Computed values

Ba2BiTaO6 (space group R-3) by r²SCAN → calculated energy gap 2.91 eV; vs measured: Ba2BiTaO6 (R-3): band gap 3.2 eV (film, 40 nm, optical absorption)
TiPt6Pd (space group P4/mmm, #123), at 5 GPa by HSE06 → calculated energy gap 0.00 eV
ZrTi3Fe2Al6 (space group R3m, #160) by PBEsol+DMFT → calculated energy gap 0.00 eV
Cs2TaOCl5 (space group I4mm, #107) by HSE06 → calculated energy gap 4.07 eV
MgScZnNi (space group F-43m) by HISS → calculated energy gap 0.00 eV
CuInAg (space group P2_1/m, #11) by HSEsol → calculated energy gap 0.00 eV
Sc3IrGa5 (space group P-62m, #189) by LDA → calculated energy gap 0.00 eV
Mg2YZn3 (space group P4/mmm) by HSE12s → calculated energy gap 0.00 eV
InGaBP3 (space group P3m1), -1% uniaxial strain along [0001] by HSE06 → calculated energy gap 0.89 eV
ilmenite-type MgSiO3, under uniaxial strain of +1.5% in the [0001] direction by HSE06 → calculated energy gap 8.05 eV; vs measured: unstrained MgSiO3 (enstatite, Pbca): band gap 8.8 eV (300 K, normal-incidence specular reflectance)
RbMg4PAs2 (space group P4/mmm, #123) by evGW0@r²SCAN → calculated energy gap 2.11 eV
Rb4H4TeS3 (space group Cm, #8) by PBE0 → calculated energy gap 2.89 eV